Computed values

When a thin film exposing the (100) face of ordered TiSi₀.₅Ge₀.₅ (~7 Å thick, indexed on the ordered crystal's axes, outermost Ti replaced by V) is calculated with DFT (PBEsol), the DOS within ~0.2 eV of EF is 0.773 states/eV per atom, the spin polarization around the Fermi energy is 23.49 % and the highest spin magnetic moment among all atomic sites is 0.986 μB. We ran HSEsol on the (112̄0) facet of ordered Sn₀.₂₅Si₀.₇₅ (P3m1) (d_slab = 4.0 Å, hydrogen termination) and found that its electron affinity (EA) is 2.52 eV. When the (100) facet of In₃PAsSb (Imm2) (film thickness 6.6 Å) is calculated with vdW-DF-cx, the valence band maximum below the vacuum level is 4.61 eV. When the (112̄0) facet of PbSb2O6-type CaSb₂O₆ (P3̄1m) (film thickness 7.9 Å) is calculated with HSE06@PBE, the calculated smallest direct gap is 3.433 eV. We ran DFT (PBE) on a neutral Si-site vacancy in orthorhombic tridymite (SiO₂) (C222₁) (36-atom supercell) and found that its calculated max. energy gap near EF is 2.228 eV and its calculated HOMO-LUMO gap is 0.659 eV. In the lab, undoped SiO2 (phase not stated) shows a band gap of 9.0 eV (indirect). We ran rSCAN on cubic Rb₂GeF₆ and found that its volume per atom is 16.8 Å³ per atom. As measured, Rb2GeF6 (P63mc) has a volume of 16.35 Å³/atom (diffraction). We ran GFN1-xTB (tight binding) on In9Al2GaN12 (P31m) and found that its B0 is 81 GPa. When a free-standing 2D crystal of BiSb₃Te₆ is calculated with DFT (PBEsol), the electron affinity (EA) is 3.99 eV. We ran AM05 on neutral antisite S on the Sn sublattice in a sheet of SnS₂ (36-atom supercell, Sn-rich conditions) and found that its defect formation energy is 3.15 eV. When MoW₂S₃Se₃ (Cm) is calculated with r2SCAN+D3(BJ), the heat of formation is -0.82 eV/atom. When PtPdAsI (R3m) is calculated with optB88-vdW, the DOS within ~0.2 eV of EF is 0.427 states/eV per atom and the mean magnitude of the group velocity on the Fermi surface is 5.663 10⁵ m/s. We ran DFT (PBEsol) on the (100) facet of ordered NbAs₀.₅P₀.₅ (Imm2) (film thickness 5.0 Å) and found that its WF is 4.62 eV.